Computed values

Formula; Symmetry; System; measured; Theory; Remark; Result
orthorhombic Si5C; Imm2, No. 44; -; -; GFN1-xTB (tight binding); -; electronic DOS in a window of about ±0.4 eV centered on the Fermi energy 0.091 states/eV per atom
monoclinic ThTe3; P21/m, No. 11; two-dimensional structure, 1 ML; -; r²SCAN+D3(BJ); -; ionization potential (IP) 5.82 eV
CuPt-ordered GaAlAs2(11-20) surface; R3m, No. 160; film thickness 8.0 Å; -; revPBE+D3(BJ); -; ionization potential (IP) 5.11 eV
RhCo2; -; slab cut parallel to the (001) plane, ~12 Å thick ({110} of the parent cubic lattice), outermost Co replaced by Pt; -; DFT-PBE; -; "electronic DOS in a window of about ±0.2 eV centered on the Fermi energy 1.390 states/eV per atom; spin polarisation of the electronic states near the Fermi level -17.46 %; largest local spin magnetic moment μ_spin 1.825 Bohr magnetons"
LaIrGe3; I4mm; (100) surface, 8.9 Å film; bulk LaIrGe3 (I4mm): band gap = 0 eV (a metal, no gap); rev-vdW-DF2; -; calculated band gap 0.00 eV
trigonal SnSi2CGe2; P3m1, No. 156; neutral Vac_Si center (next to 4 Ge), 24-atom simulation cell; -; DFT-PBEsol; -; "mean outward relaxation of the nearest neighbours around the defect -0.405 angstrom; largest host-atom relaxation distance 0.427 angstrom"
rhombohedral SnGeSeTe; R3m, No. 160; -; -; PET-MAD-S 1.6 (machine-learned potential); "doubtful: it relaxed to a cell whose proportions differ from the given one's by over 8%; without LO-TO splitting"; top zone-centre optical mode 177 cm⁻¹
trigonal In2GaAlP4; P3m1, No. 156; neutral Vac_P center (next to 3 Al and 1 In), 32-atom simulation cell; -; DFT-PBE; doubtful: the moment doesn't fit the electron count, so bands are partly filled on this k-mesh; "net spin magnetisation per cell 0.772 Bohr magnetons; largest local spin magnetic moment μ_spin 0.046 Bohr magnetons"
cubic ZrOS; -; -; -; MACE-MPA-0 (machine-learned potential); -; "polycrystalline longitudinal sound velocity 6.518 km s⁻¹; transverse wave speed cT in a polycrystalline solid 3.243 km s⁻¹; elastic Debye temperature θD 433.1 K"
orthorhombic TaMo(1 0 0) surface; Cmmm, No. 65; film thickness 6.4 Å; -; DFT-PBE; -; electronic DOS in a window of about ±0.2 eV centered on the Fermi energy 1.740 states/eV per atom
orthorhombic HfTa2Si6; C222, No. 21; -; -; DFT (r2SCAN); -; electronic DOS in a window of about ±0.4 eV centered on the Fermi energy 0.227 states/eV per atom
TiMoTe3Se; -; two-dimensional structure; -; hybrid DFT (HSE06); doubtful: this k-mesh is coarse for a metal; E_vac − EF 4.92 eV
rhombohedral CdPbSSe(11-20) surface; R3m, No. 160; film thickness 6.1 Å; -; DFT-PBEsol; -; ionization potential (IP) 5.19 eV
orthorhombic AgAuS(1 0 0) surface; Cmcm, No. 63; film thickness 6.7 Å; -; PET-OMat-S+D3(BJ) (machine-learned potential); -; γ_surf 0.67 J/m^2
cubic BaSrMgTeO6; F-43m, No. 216; N_O center, 8.33% N-doped; -; DFT-PBE; -; "net spin magnetisation per cell 1 Bohr magnetons; largest local spin magnetic moment μ_spin 0.271 Bohr magnetons"
hexagonal PtAs(11-20) surface; P63/mmc, No. 194; film thickness 5.8 Å; -; DFT-PBEsol; -; E_vac − EF 5.11 eV